First-principles data

| formula | symmetry | system | expt. | theory | remark | result |
|---|---|---|---|---|---|---|
| SnZnO2 (010) | Pm | 5.1 Å slab | - | vdW-DF2 | doubtful: it includes the strain energy of another functional's geometry | surface energy σ 0.56 J/m² |
| Co5Pt6Cu | - | (010) film, about 11 Å thick ({110} on the underlying tetragonal axes) | - | optB88-vdW | - | magnetic moment per atom 0.96 Bohr magnetons per atom |
| Pt2AuZn6 | C2/m | - | - | HSE | - | electronic density of states near the Fermi level (within about 0.4 eV) 0.220 states/eV per atom |
| Cd4Hg2MgZnTe8 | P1 | - | - | AM05 | - | average electron effective mass 0.05 mₑ |
| Be6Mn8Si6O24SeS | P23 | - | - | HSE | not the ground state | shear sound speed (polycrystalline) 3.824 km/s; θD from the mean sound velocity 549.4 K |
| RhCuAl2 | Fm-3m | aluminum-site lead, on 1 of 16 sublattice sites | - | MACE-MPA-0 (machine-learned potential) | - | substitutional energy 2.89 eV |
| famatinite-type In3GaAs4 | - | neutral indium-on-gallium antisite, 32-atom supercell | undoped In3GaAs4 (alloy, F-43m): band gap 0.57 eV (13 K, photoluminescence) | HSE | - | calculated maximum bandgap in the neighbourhood of the Fermi energy 0.589 eV; calculated HOMO-LUMO gap 0.589 eV |
| NbV5IrAu | Pmm2 | - | - | r²SCAN | - | bulk modulus K 225 GPa |
| 6H-barium ruthenate | - | - | - | r²SCAN | - | heat of formation -2.01 eV atom⁻¹ |
| Mg5Pt20Zn13Sn2 | C2/m | middle impurity pair | - | r²SCAN | doubtful | pair binding energy (negative = bound) -0.005 eV |
| Sc6Sn2O | Fm-3m | - | - | HSE | - | electronic density of states near the Fermi level (within about 0.2 eV) 0.967 states/eV per atom |
| Rb4IrO4 (010) | C2/m | 12.9 Å slab | - | HSE | doubtful: two programs disagree under PBEsol | maximum spin magnetic moment on a single atom 1.416 μ_B |
| FeIr2Rh | I4/mmm | - | - | HSE | - | calculated bandgap 0.00 eV |
| WMoS2Se2 | C2/m | sheet, 3 layers | - | r²SCAN | doubtful | EA 3.68 eV |
| AgHg2AlS4 (100) | I-42m | 8.6 Å slab | - | r²SCAN | - | EA 4.70 eV |
| Hf3ZrS7Te | P3m1 | - | - | MS-B86bl | doubtful | electronic density of states near the Fermi level (within about 0.4 eV) 0.167 states/eV per atom |
| Ag2Al2Se3S | C2 | - | - | HSE | - | heat of formation -0.80 eV atom⁻¹ |
| B11 TiAu | P4/nmm | Ge substituting for Au, 1 in 16 | - | HSE | - | electronic density of states near the Fermi level (within about 0.4 eV) 0.358 states/eV per atom |
| Gd2S3-type Sc2O3 | Pnma | - | Sc2O3 (Ia-3): volume 11.96 Å³/atom (diffraction) | HSE | - | V/N 10.3 Å³ per atom |
| In3Ga2P4Sb (010) | Cm | 4.1 Å slab | - | HISS | - | calculated minimum direct band gap 2.583 eV |
| Mg2IrInO6 | R3 | - | - | r²SCAN | not the ground state | maximum spin magnetic moment on a single atom 0.981 μ_B |
| Cd4ZnO5 | R3m | - | Cd0.8Zn0.2O (alloy, Fm-3m): optical gap 2.52 eV (film, Optical gap) | GAM | doubtful: the gap is so narrow that the bands may be crossed or inverted | calculated minimum direct band gap 0.095 eV |
| SrAgO2 (110) | C2/m | 8.6 Å slab | - | r²SCAN | - | nearest-neighbor distance averaged over all atoms 2.134 angstrom; separation of the film's two opposite outermost atomic planes 7.598 angstrom; closest atom–atom distance 1.962 angstrom |
| Co5Te6 | R-3 | - | - | LDA | doubtful: it includes the strain energy of another functional's geometry | heat of formation -0.12 eV atom⁻¹ |
| MnCoGa (110) | I4mm | 4.2 Å slab | - | HSE | - | calculated bandgap 0.00 eV |
| SrCaPtAu | - | (110) thin film, roughly 8 angstroms thick | - | r²SCAN | doubtful: the k-mesh, or the interpolation on it, may be too coarse | workfunction 2.72 eV |
| MgPt2Al | I4/mmm | (100) surface, 6.1 Å film | - | r²SCAN+rVV10 | - | workfunction 4.47 eV |
| CaPd4Ge2 | P4_2/mnm | palladium-site silver, on 1 of 16 sublattice sites | - | PET-OMat-S (machine-learned potential) | - | substitutional energy 0.87 eV |
| Ge2Si3C3 | Pm | In substituting for Ge (site 2 of 2), 1 in 8 | - | GFN1-xTB (tight binding) | - | electronic density of states near the Fermi level (within about 0.4 eV) 0.135 states/eV per atom |
| PbGeSi16C2 | Cm | - | - | SevenNet-0 (machine-learned potential) | - | bulk modulus K 74 GPa |
| Hf4Te3SH4Br4 | R3m | - | - | optPBE-vdW | - | hole conductivity effective mass (directional harmonic mean) 0.720 mₑ; formation energy referenced to the R3m phases of HfSHBr and HfTeHBr 1.967 meV/atom |
| Y8Cu5AuZn2 | I4/mmm | - | - | MACE-MPA-0 (machine-learned potential) | - | modulus of rigidity (Hill average) 34.43 GPa; Young's modulus (Voigt–Reuss–Hill average) 88.46 GPa; max. Γ phonon freq. (computed cell) 144.2 1/cm; formation energy referenced to the P4/mmm phases of Y4Au3Zn and Y4Cu3Zn 1.778 meV/atom; νH 0.285; longitudinal wave velocity of the polycrystalline aggregate 4.231 km/s |